Calculated properties

[HSE06@PBE] GeSi₃O₈ in C2, biaxial ε_∥ = -1%, (001) plane: theoretical VBM–CBM gap = 6.57 eV
[HSEsol] TiSnS₄, 2D slab: valence band maximum below the vacuum level = 7.02 eV
[PET-OMAD-S (machine-learned potential)] BaHg₂As₂ in I4/mmm, ε_[110] = +2.4%, uniaxial: elastic strain energy = 1.609 meV/atom, σ (uniaxial, tension positive) = 0.794 GPa
[r²SCAN] La₂Mn₃AuSi₄ in P4̄m2 (remark: doubtful: it includes the strain energy of another functional's geometry): enthalpy of formation = -0.54 eV/atom
[GGA-PBEsol] SnGe in Imm2, +2.4% (100) biaxial strain, out-of-plane dimension fixed: average nearest-neighbor distance = 2.651 Å, min. Ge–1NN distance = 2.564 Å, longest Ge–neighbour distance in the first coordination sphere = 2.697 Å
[CHGNet 0.3.0+D3(BJ) (machine-learned potential)] β-Si3N4 in P63/m: volume per atom = 10.4 Å^3/atom; vs measured: volume = 10.39 Å³/atom (150 K, diffraction)
[GGA-PBEsol] Al3P2As in P3m1, +1.5% uniaxial strain along [0001], other dimensions held (remark: without LO-TO splitting): highest Γ-point phonon frequency = 423 cm⁻¹
[PET-MAD-S 1.6 (machine-learned potential)] Zn₂BTaAs₄ in I4̄: minimum optical phonon frequency ω_min at the Γ point (imaginary modes negative) = 71.64 cm⁻¹
[r2SCAN+rVV10] ZrTiSe4 in P-3m1 (remark: doubtful: it includes the strain energy of another functional's geometry): enthalpy of formation = -1.41 eV/atom
[PET-OMat-S+D3(BJ) (machine-learned potential)] Na2ZnSi2O6 in Fdd2, +2.25% uniaxial strain along [010]: elastic strain energy = 1.453 meV/atom, σ (uniaxial, tension positive) = 1.607 GPa
[SCAN] TaAs in P63mc (remark: doubtful: it includes the strain energy of another functional's geometry): enthalpy of formation = 0.21 eV/atom
[GGA-PBEsol] HfZrN₂ in P4/mmm (remark: without LO-TO splitting): highest Γ-point phonon frequency = 526 cm⁻¹
[GGA-PBEsol] Ni2GeSi in P21/m, +1% biaxial strain in the (001) plane: a-axis length = 5.291 Å, b = 3.406 Å, unit-cell parameter c = 11.17 Å, density ρ = 7.199 g/cc, average nearest-neighbor distance = 2.300 Å, min. Ni–1NN distance = 2.270 Å
[MACE-MPA-0+D3(BJ) (machine-learned potential)] LuGa₃O₆ in Cm: B_0 = 138 GPa
[PET-MAD-S 1.6 (machine-learned potential)] CsKF₂ in P4/mmm: polycrystalline shear modulus in the Voigt-Reuss-Hill approximation = 11.32 GPa, Young's modulus E in the Hill approximation = 29.58 GPa, elastic constant C11 = 41.13 GPa, elastic constant C12 = 25.40 GPa, elastic constant C13 = 9.77 GPa, elastic constant C33 = 57.29 GPa
[GGA-PBEsol] PbSn in R-3m: volume per atom = 28.3 Å^3/atom